Calculated properties

Formula, Space group, System, experiment, Method, Remark, Calculated bandgap [eV]
CrTe₂ (chromium ditelluride), -, 2D slab, -, DFT-HSE06, not the ground state, 0.00
monoclinic Al₂PAs, #8, -, -, PBE+D3(BJ), -, 1.44
orthorhombic SnGe₂SiO₈, #71, "[001] axis strained by +4.5%, remaining dimensions unchanged", -, PBE+D3, -, 1.49
orthorhombic BeZnSeTe, #25, -, -, HSE06@PBE, -, 2.17
PbNb2O6, R3, +1.5% biaxial strain in the (0001) plane, -, PBE0@PBE, -, 5.13
orthorhombic Sn₂SiGeO₈, #65, -, -, revPBE, -, 1.59
trigonal Sc₂Ge₂Te₅, #164, +1.6% equibiaxial strain in (10-10), -, DFT-HSE06, -, 1.00
KNbO3, Pm-3m, +2% biaxial strain in the (001) plane, -, GW (G0W0@LDA), -, 2.42
tetragonal TeO₂ (tellurium(IV) oxide), #96, -1.6% equibiaxial strain in (001), "unstrained TeO2 (α, P41212): optical gap 3.75 eV", HSE06@PBE, -, 3.98
monoclinic LiAuO, #15, at 2.5 GPa, -, DFT-HSE06, -, 1.30
B1 magnesium monoxide, -, under uniaxial strain of +3% in the [111] direction, unstrained MgO (Fm-3m): band gap 7.8 eV, B3LYP, -, 6.33
hexagonal La2O3, P-3m1, -, "band gap 6.0 eV (indirect, approximate)", optB88-vdW, -, 3.83
TiMoS4, P-6m2, on the lattice of MoWS4, -, PBE+D3(BJ), -, 0.00
trigonal InB₂N₂P, #156, -, -, r2SCAN+rVV10, -, 0.00
MgZnO2, R3m, "-2.25% biaxial strain in the (10-10) plane, other dimensions held", "MgZnO2 (alloy, P63mc): band gap 4.5 eV (film)", HSE06@PBE, -, 3.58
ScGa5N6, Cm, -, -, DFT-PBEsol, -, 1.89
Al3As2Sb, C2221, -, -, DFT-r2SCAN, -, 1.62
famatinite (Cu₃SbS₄), -, -, "band gap 0.74 eV (famatinite, 298 K)", DFT-PBEsol, -, 0.00
rhombohedral GaSc₃O₆, #146, -, -, DFT-HSE06, -, 6.14
trigonal In₂GaSeS₃, #156, under uniaxial strain of +4.5% in the [11-20] direction, -, rev-vdW-DF2, -, 0.00
In2SeS, Cm, -, -, r2SCAN+rVV10, -, 0.92
trigonal SnZrS₂Se₂, #156, -, -, DFT (LDA), -, 0.45
pyrite-type tin(IV) oxide, -, +2% equibiaxial strain in (111), "unstrained SnO2 (P42/mnm): band gap 3.6 eV (300 K, optical)", PBE0@PBE, -, 2.11
InGa3Se3S, P3m1, -, -, r2SCAN+D3(BJ), -, 1.15
cubic CsK₃Cl₄, #221, -, -, PBE+D3, doubtful, 4.85
tetragonal Ca₂HfZrO₆, #123, same cell size and shape as Sr₂HfZrO₆, -, DFT (LDA), -, 3.24
monoclinic Al₄P₃As, #8, -, -, PBE+D3, -, 1.46
cubic Li₂Se (dilithium selenide), #225, -, -, DFT-HSE06, -, 3.80
YCo2Ge2, I4/mmm, -, -, SCAN, -, 0.00
monoclinic TiTaWVC₂, #6, under uniaxial strain of +2.25% in the [100] direction, -, rSCAN, -, 0.00
tetragonal Na₂Pb₂Cl₃I₃, #115, at 0.5 GPa, -, PBE0@PBE, -, 3.32
tetragonal SnSi₅Ge₆, #115, strained +3.38% in shear between [110] and [001], -, HSE06@PBE, -, 0.70